DFT results

compound & symmetry & method & result & measured \\
\hline
BaP2S4Si3 & P1 & r2SCAN+rVV10 & formation energy -0.87 eV per atom & - \\
FeF3 & Cmcm & r²SCAN & volume 13.5 Å³ per atom & FeF3 (R-3c): volume 12.98 Å³/atom (diffraction) \\
BF4Na & P-43m & r²SCAN & formation energy -3.13 eV per atom & BF4Na (Cmcm): formation enthalpy -1843.5 kJ/mol, or -3.1844 eV/atom (298 K) \\
B2CHfNi2 & I4/mmm & r²SCAN & density 9.17 g/cm³; energy above competing phases 156 meV/atom; cohesive energy 6.38 eV/atom; states at Fermi level 0.66 per eV per atom & - \\